r2SCAN+rVV10 run on KBa4Nb3S12 (P1) finished: ΔEf = -1.71 eV/atom
PBEsol, of the electrons alone, at long wavelengths run on SrMgZn4P4 (C2/m) finished: refractive index = 3.531, double refraction = 0.057
PBEsol run on CsK2CuSi4 (Ama2) finished: crystal density = 2.73 g/cc
AMSET in r2SCAN with spin-orbit coupling run on CaBe2N2 (P-3m1), temperature: 300, carriers: holes, doping: 19 finished: AMSET hole drift mobility at room temperature = 111 cm2/V·s, Seebeck coefficient calculated with AMSET at room temperature and a hole concentration of 10¹⁹ cm⁻³ = 326 μV K⁻¹, peak thermoelectric power factor (PF) for holes calculated with AMSET at room temperature = 20.7 μW/(cm K²)
HSE06 run on KLiZnO2 (I-4m2) finished: calculated E_gap = 3.95 eV
r2SCAN+rVV10 run on TlICl2 (R-3m) finished: ΔEf = -0.74 eV/atom
r2SCAN run on Ir2S3 (R-3c) finished: ΔEf = -0.51 eV/atom; vs experimental value: Ir2S3 (Pbcn): formation enthalpy -244.5 kJ/mol (298 K)
r2SCAN run on LiRuCuSi (F-43m) finished: crystal density = 7.16 g/cc, formation energy ΔEcp relative to the most competing phases = 78 meV/atom, E_coh per atom = 4.43 eV/atom, DOS at EF = 0.36 per eV per atom
r2SCAN+rVV10 run on TiO(SO4) (Pnma) finished: cell volume per atom = 11.8 A^3/atom; vs experimental value: volume 12.95 Å³/atom (298 K, diffraction)
r2SCAN run on Re (R-3m) finished: net magnetization = 0.00 Bohr magnetons per atom
r2SCAN run on Pd5HgAs (P4/mmm) finished: cell volume per atom = 16.3 A^3/atom
r2SCAN run on BiF3 (Pmmn) finished: ΔEf = -2.53 eV/atom; vs experimental value: BiF3 (phase not stated): formation enthalpy -887 kJ/mol (298 K)
r2SCAN, of the electrons alone, at long wavelengths run on Pm3AgSnS7 (P63) finished: refractive index = 2.666, double refraction = 0.007
r2SCAN run on NaPdGa (Pnma) finished: net magnetization = 0.00 Bohr magnetons per atom
r2SCAN run on Pa4Ge3 (I-43d) finished: ΔEf = -0.41 eV/atom
r2SCAN+rVV10 run on Hg2O (P-3m1) finished: cell volume per atom = 16.9 A^3/atom
r2SCAN run on ordered Ba0.5Sr0.5ZrO3 (Pmc21) finished: high-frequency dielectric constant = 4.37, min ω_opt(Γ) = 54 1/cm, highest phonon frequency at Γ with the non-analytical term correction = 796 1/cm, average polar-mode frequency ⟨ω⟩ = 125 1/cm
r2SCAN+D4 run on Ge(NH3)Br2 (Cm) finished: cell volume per atom = 18.7 A^3/atom
r2SCAN run on CaMgCu2As2 (P-3m1) finished: crystal density = 5.22 g/cc, E_coh per atom = 3.56 eV/atom, DOS at EF = 0.018 per eV per atom
r2SCAN+rVV10 run on β-Tl2TeO3 finished: ΔEf = -1.00 eV/atom
PBEsol run on Li3IrPd2 (P-6m2) finished: cell volume per atom = 13.3 A^3/atom
PBEsol, from the optical spectrum run on LiMgIn (P63/mmc), wavelength: 800, thickness: 10 finished: ωp,intra = 6.30 eV
r2SCAN run on Nd3Gd(BO3)4 (P1) finished: αV/3 at room temperature (r2SCAN, full QHA) = 7.0 10⁻⁶/K, percentage of the positive CTE contribution offset by negative-Grüneisen modes at room temperature (r2SCAN) = 8 %
r2SCAN+rVV10 run on NbCl4 (C2/m) finished: ΔEf = -1.62 eV/atom; vs experimental value: formation enthalpy -1.44 eV/atom (298 K)